* SnSe (P3m1), -1.2% biaxial strain in the (0001) plane: rVV10 (remark: doubtful: it relaxed to a cell whose proportions differ from the given one's by over 8%) lowest ω_opt(Γ) (< 0 if imaginary) 130.5 1/cm
* Nb2S3Se (Pm): r²SCAN+rVV10 calculated band gap E_g 0.0 eV
* alpha-tin monosulfide, -1.5% (001) biaxial strain: DFT-r2SCAN strain energy 1.419 meV/atom, average in-plane stress (σ_xx + σ_yy)/2 (tensile > 0) -0.603 GPa
* SrMn2C2 (I4/mmm): DFT-r2SCAN (remark: without LO-TO splitting) highest-frequency Γ mode without LO–TO splitting 539 1/cm
* HfNbIr4Zn2 (P4/mmm): HISS calculated band gap E_g 0.0 eV
* B3 magnesium telluride, +1.6% (001) biaxial strain, out-of-plane dimension fixed: mBJ calculated band gap E_g 3.3 eV [experiment: unstrained MgTe (F-43m): band gap 3.67 eV (2 K)]
* chalcopyrite magnesium silicon nitride: LDA (VWN) calculated band gap E_g 3.4 eV [experiment: MgSiN2 (wurtzite-type superstructure, orthorhombic, Pna21): band gap 5.6 eV (powder, X-ray absorption and emission spectroscopy)]
* Ga3AlAs3Sb (R3m), strained +1.2% in shear between [0001] and [1-100]: DFT-r2SCAN (remark: without LO-TO splitting) highest-frequency Γ mode without LO–TO splitting 341 1/cm